At the LAK level, AlCoNbRu in F-43m shows a density of states N(E) averaged over approximately EF ± 0.2 eV of 0.348 states/eV per atom, a mean carrier speed at the Fermi energy of 3.809 10⁵ m/s, a near-EF spin polarization of 99.33 % and a maximum site-projected spin moment of 1.428 μ_B.
At the r2SCAN level, AlGe2Mo2Pd3W in Pm (at the lattice parameters of Mo2WCo3AlGe2) shows a density of states N(E) averaged over approximately EF ± 0.2 eV of 0.594 states/eV per atom.
At the PBEsol level, CuPtNi2Al2 in Amm2 (+1.6% uniaxial strain along [001]) shows a density of states N(E) averaged over approximately EF ± 0.2 eV of 0.438 states/eV per atom, an energy difference ΔE with respect to the unstrained lattice of 1.405 meV per atom and a tension-positive uniaxial stress of 2.274 GPa.
According to MS-PBEl, Sc5Ag4Zn in P4/mmm has a density of states N(E) averaged over approximately EF ± 0.2 eV of 0.724 states/eV per atom.
At the r²SCAN+rVV10 level, MnBGe in P21/m shows a density of states N(E) averaged over approximately EF ± 0.2 eV of 0.215 states/eV per atom.
At the HSEsol level, FeNi5 in P4/mmm ((001) biaxial strain, ε = +3%) shows a density of states N(E) averaged over approximately EF ± 0.2 eV of 0.469 states/eV per atom, a near-EF spin polarization of -49.73 % and a maximum site-projected spin moment of 3.244 μ_B.
According to r²SCAN+SOC, L10 CoPt has a density of states N(E) averaged over approximately EF ± 0.2 eV of 0.785 states/eV per atom, a maximum site-projected spin moment of 2.143 μ_B and a maximum absolute site-resolved orbital moment m_orb of 0.073 μ_B. As measured, it has an ordered moment of 1.7 μB (for Co, on a powder).
According to r²SCAN+SOC, Al4CuGe2La in R-3m has a density of states N(E) averaged over approximately EF ± 0.2 eV of 0.178 states/eV per atom.
According to PBEsol, Co4Ir2MoNb in Cmmm has a density of states N(E) averaged over approximately EF ± 0.2 eV of 0.822 states/eV per atom, a near-EF spin polarization of 5.20 % and a maximum site-projected spin moment of 0.082 μ_B.
At the r2SCAN level, NbW2B6 in R-3m shows a density of states N(E) averaged over approximately EF ± 0.2 eV of 0.304 states/eV per atom.
According to PBEsol+SOC, Y3GaO in Pm-3m has a density of states N(E) averaged over approximately EF ± 0.2 eV of 0.519 states/eV per atom.
At the PBEsol level, Ag2AsCa3P3 in Cm shows a density of states N(E) averaged over approximately EF ± 0.2 eV of 0.435 states/eV per atom.
According to r2SCAN, NiPdRh4Ti2 in Cmmm has a density of states N(E) averaged over approximately EF ± 0.2 eV of 0.836 states/eV per atom.
At the WC level, CuCrTe2 in R-3m shows a density of states N(E) averaged over approximately EF ± 0.2 eV of 0.181 states/eV per atom, a mean carrier speed at the Fermi energy of 3.049 10⁵ m/s, a near-EF spin polarization of 70.36 % and a maximum site-projected spin moment of 2.928 μ_B.
According to rMS-RPBEl, Ti in P6/mmm (+1% uniaxial strain along [0001]) (remark: doubtful: the average over energy may be far from the value at the Fermi level itself, and can even change the other way) has a density of states N(E) averaged over approximately EF ± 0.2 eV of 0.879 states/eV per atom.
At the PBEsol+U level, AgCuCl6 in R-3 (at 4.5 GPa) shows a density of states N(E) averaged over approximately EF ± 0.2 eV of 0.974 states/eV per atom.
At the PBEsol level, FeGa2MnPt4 in P4/mmm shows a density of states N(E) averaged over approximately EF ± 0.2 eV of 0.645 states/eV per atom, a near-EF spin polarization of -66.17 %, a maximum site-projected spin moment of 3.596 μ_B, a magneto-crystalline anisotropy energy per atom (positive values indicate an easy axis) of -0.896 meV per atom, a magnetocrystalline anisotropy constant K (K > 0 for an easy axis) of -10.19 MJ/m³ and a local orbital moment on the most magnetic species of 0.051 μ_B.
According to PBEsol, Hf5Al2N3 in R-3m (-0.5% uniaxial strain along [11-20]) has a density of states N(E) averaged over approximately EF ± 0.2 eV of 0.341 states/eV per atom, an energy difference ΔE with respect to the unstrained lattice of 0.365 meV per atom and a tension-positive uniaxial stress of -1.539 GPa.
According to LDA, NiSn in Pm-3m has a density of states N(E) averaged over approximately EF ± 0.2 eV of 0.558 states/eV per atom and a mean carrier speed at the Fermi energy of 6.063 10⁵ m/s.
According to PBEsol, Gd2MoO2 in I4/mmm (uniaxial ε_[001] = +2%, ε⊥ = 0) has a density of states N(E) averaged over approximately EF ± 0.2 eV of 0.771 states/eV per atom, a near-EF spin polarization of -76.91 %, a maximum site-projected spin moment of 6.799 μ_B, an energy difference ΔE with respect to the unstrained lattice of 1.805 meV per atom and a tension-positive uniaxial stress of 1.594 GPa.
According to HSE06, PtSe2Te2Zr in P-3m1 has a density of states N(E) averaged over approximately EF ± 0.2 eV of 0.150 states/eV per atom.
At the rev-vdW-DF2 level, Nb2Se in P4/nmm (+2% biaxial (001) strain at constant perpendicular cell length) shows a density of states N(E) averaged over approximately EF ± 0.2 eV of 0.620 states/eV per atom.
At the r2SCAN level, Nb3Ge2 in P4/mbm shows a density of states N(E) averaged over approximately EF ± 0.2 eV of 0.557 states/eV per atom.
According to HSE03+SOC, Al5Rh2Ti in Cm (uniaxial strain ∥ [001]: +1.6%) has a density of states N(E) averaged over approximately EF ± 0.2 eV of 0.401 states/eV per atom.
According to optB88-vdW, CoMo in Pnma has a density of states N(E) averaged over approximately EF ± 0.2 eV of 1.170 states/eV per atom.
According to r2SCAN, Cr2Mo3 in P4/mmm (uniaxial strain ∥ [001]: +2.4%) has a density of states N(E) averaged over approximately EF ± 0.2 eV of 0.588 states/eV per atom, an energy difference ΔE with respect to the unstrained lattice of 9.317 meV per atom and a tension-positive uniaxial stress of 8.848 GPa.
At the optB86b-vdW level, Co5P2Y2 in P4/mmm ((001) biaxial strain, ε = +1.5%) shows a density of states N(E) averaged over approximately EF ± 0.2 eV of 0.637 states/eV per atom, a near-EF spin polarization of -29.87 % and a maximum site-projected spin moment of 0.439 μ_B.
According to PBEsol, In2Ni3Pd2 in C2/m (strained +4.5% in shear between [100] and [010]) has a density of states N(E) averaged over approximately EF ± 0.2 eV of 0.708 states/eV per atom, an energy difference ΔE with respect to the unstrained lattice of 6.051 meV per atom and a shear stress σs of 3.082 GPa.
At the r2SCAN level, CoFe4Hf in F-43m shows a density of states N(E) averaged over approximately EF ± 0.2 eV of 0.812 states/eV per atom, a near-EF spin polarization of -60.77 %, a Hill shear modulus of 52.96 GPa, a Hill-averaged Young's modulus of 143.9 GPa, an elastic tensor component C11 of 234.1 GPa and an elastic tensor component C12 of 136.8 GPa.
At the GAM level, Mn4AlC2As in P-6m2 (spins ferromagnetic) (remark: doubtful: it relaxed to a cell whose proportions differ from the given one's by over 8%) shows a density of states N(E) averaged over approximately EF ± 0.2 eV of 0.500 states/eV per atom, a near-EF spin polarization of -44.50 % and a maximum site-projected spin moment of 2.746 μ_B.
According to mBEEF, MoNbSe6W in Cm (pressure: 3 GPa) has a density of states N(E) averaged over approximately EF ± 0.2 eV of 0.390 states/eV per atom.
At the r2SCAN level, ordered Ta0.2Nb0.8As in R-3m (pressure: 6 GPa) shows a density of states N(E) averaged over approximately EF ± 0.2 eV of 0.810 states/eV per atom.